First-principles data

PbCdBr2I2 (C2/m), applied [010]–[001] shear of +2.25% by GW (G₀W₀@HSE06) => calculated smallest direct gap 4.277 eV
TlSbTeO6 (P312), (0001) biaxial strain, ε = +2% by DFT-r2SCAN (remark: without LO-TO splitting) => highest zone-center phonon frequency 657 cm⁻¹
ordered Mg0.25Zn0.75O (Cmmm), -3.6% [100] uniaxial strain by DFT-PBEsol => volume 9 Å³ per atom
LiCuS (P-6m2) by SG4 => bulk modulus 61 GPa
MgYSn2 (P4/mmm), applied [001]–[110] shear of +2.25% by DFT (LDA) => density of states within about 0.2 eV of the Fermi level 0.460 states/eV per atom, mean Fermi velocity 6.869 10⁵ m/s, energy relative to the unstrained cell 1.243 meV/atom, shear stress 0.749 GPa
CrB2 (P63/mmc) by DFT-PBEsol (remark: without LO-TO splitting) => highest zone-center phonon frequency 1061 cm⁻¹
SnGe5S2Te4 (Cm) by DFT-r2SCAN => formation energy -0.1 eV per atom
Na6O2S (P-31m) by HSEsol => calculated band gap 2.2 eV
La2Co3Ge (R-3m) by DFT-PBEsol => bulk modulus 121 GPa
TiCu3In2 (P4/mmm) by MACE-MPA-0 (machine-learned potential) => shear modulus (Hill average) 20.52 GPa, Young's modulus (Hill average) 56.84 GPa, elastic constant C11 95.46 GPa, elastic constant C12 75.01 GPa, elastic constant C13 77.32 GPa, elastic constant C33 90.85 GPa
Cd2SSe (R3m) by HSEsol => calculated band gap 1.5 eV
MoCu4Al3 (P4/mmm) by DFT-HSE06 => density of states within about 0.2 eV of the Fermi level 0.386 states/eV per atom, shear modulus (Hill average) 49.43 GPa, Young's modulus (Hill average) 132.9 GPa, elastic constant C11 232.8 GPa, elastic constant C12 68.94 GPa, elastic constant C13 132.8 GPa
LiMnBr4 (I-4) by DFT-PBEsol (remark: doubtful) => hole mass (harmonic mean over directions) 2.462 m_e
BaBiO3 (P-1) by DFT-r2SCAN => formation energy -2.0 eV per atom
Mg2AgInSe4 (I-42m), +0.75% biaxial strain in the (100) plane by r2SCAN+D3(BJ) => calculated smallest direct gap 1.632 eV
CuLi (Pm-3m), with the lattice vectors of PdLi by DFT-PBEsol (remark: without LO-TO splitting) => highest zone-center phonon frequency 374 cm⁻¹
tetragonal SrHfO3 (I4/mcm), +3% biaxial strain in the (100) plane by PET-OMat-S (machine-learned potential) => energy relative to the unstrained cell 23.80 meV/atom, mean in-plane stress, positive in tension 8.700 GPa
TiTa2Pt (Ama2) by PET-OMAD-S (machine-learned potential) (remark: without LO-TO splitting) => highest zone-center phonon frequency 321 cm⁻¹
ZnTa2O6 (Imm2) by DFT-r2SCAN => lowest optical phonon at the zone centre (negative if imaginary) 82.33 cm⁻¹, mean lattice thermal conductivity at 300 K 5.039 W/(m K), mean lattice thermal conductivity at 300 K with a single isotope of each element 5.050 W/(m K)
NiWTe (P3m1) by optB88-vdW (remark: without LO-TO splitting) => highest zone-center phonon frequency 184 cm⁻¹
CuAl2-type Zr2Ni, +0.75% [110] uniaxial strain by DFT-PBEsol => volume 18 Å³ per atom [measured: unstrained Zr2Ni (I4/mcm): volume = 18.32 Å³/atom (diffraction)]
BN (Fmm2), +5.4% shear strain between [001] and [010] by DFT (LDA) => calculated smallest direct gap 4.403 eV [measured: BN (hexagonal layered, P63/mmc): smallest direct gap = 6.36 eV (film, 300 K, photocurrent excitation spectroscopy)]
Lu3CuO6 (P-1), +2% uniaxial strain along [100] by vdW-DF-C09 => calculated smallest direct gap 0.863 eV
AlN (F-43m), -1% [110] uniaxial strain by r2SCAN+rVV10 => energy relative to the unstrained cell 1.128 meV/atom, uniaxial stress, positive in tension -3.499 GPa
Ga2N (R-3m) by r2SCAN-L => volume 13 Å³ per atom
VWCN (P3m1), +0.8% [11-20] uniaxial strain by PBEsol+DMFT => largest lasting moment of a d shell in the paramagnet 0.093 μB, largest instantaneous moment of a d shell 1.731 μB, mass enhancement of the quasiparticles 1.189
Na2AuCoO4 (Cm), (100) biaxial strain, ε = +1.5% by WC => largest spin moment on one atom 1.526 μB
AgInSe2 (R-3m) by DFT-r2SCAN (remark: without LO-TO splitting) => highest zone-center phonon frequency 175 cm⁻¹ [measured: AgInSe2 (I-42d): highest zone-centre phonon = 219 cm⁻¹ (single crystal, polarised far-infrared reflectivity at room temperature)]
Ca5As5P3 (Cm) by DFT-PBEsol (remark: doubtful) => mean electronic relative permittivity 11.31, long-wavelength refractive index (mean over directions) 3.363
WGe2 (I4/mmm) by r2SCAN+SOC => density of states within about 0.2 eV of the Fermi level 0.218 states/eV per atom, mean Fermi velocity 4.495 10⁵ m/s
Cu4Al3GaGe4 (I4mm) by DFT-HSE06 => density of states within about 0.4 eV of the Fermi level 0.260 states/eV per atom, elastic constant C11 86.53 GPa, elastic constant C12 94.24 GPa, elastic constant C13 69.86 GPa, elastic constant C33 177.0 GPa, elastic constant C44 23.65 GPa
wurtzite ZnS, (10-10) plane strained biaxially by +2%, remaining dimensions unchanged by DFT-HSE06 => calculated band gap 3.2 eV [measured: unstrained ZnS (2H, P63mc): band gap = 3.91 eV (2 K, gap at Gamma)]